Computed values

With rVV10, we obtain for Al1 B3 P4 in C2/m a calculated VBM–CBM gap of 0.00 eV.
With PBE, we obtain for Ni substituting for Co in CoCO3 in R-3c (1 in 8) a unit-cell parameter a of 4.681 angstrom, a c-axis lattice parameter of 15.00 angstrom, an average distance from the impurity site to the 6 nearest atoms of 2.101 angstrom and a lattice volume change on a per-atom basis of -0.425 %.
With HSE06, we obtain for As1 Ga1 In1 P1(11-20) surface in R3m (4.1 Å film) a CBM depth below vacuum of 3.34 eV.
Experimentally, MoS2 (R3m) has a volume of 17.73 Å³/atom (diffraction). With LDA, we obtain for rhombohedral MoS2 an average volume per atom of 16.8 Å3/atom.
Experimentally, WMoS2Se2 (alloy, P63/mmc) has an optical gap of 1.74 eV (nanostructure, UV-Vis absorbance). Calculations on WMoS2Se2 in P-6m2 with r²SCAN+rVV10 yield a calculated largest spacing between adjacent energy levels near the Fermi level of 0.577 eV and a calculated highest occupied to lowest unoccupied eigenvalue gap of 0.577 eV.
With PBE, we obtain for ordered Al0.25Ga0.75Sb in P-43m an average volume per atom of 30.1 Å3/atom.
With PBEsol, we obtain for Ta2W4CN5 in Cm a DOS near EF (about ±0.4 eV) of 0.387 states/eV per atom.
Calculations on Al1 Si1 Y1(110) surface in Cmcm (3.7 Å film) with PBEsol yield a γ_surf of 1.56 J/m².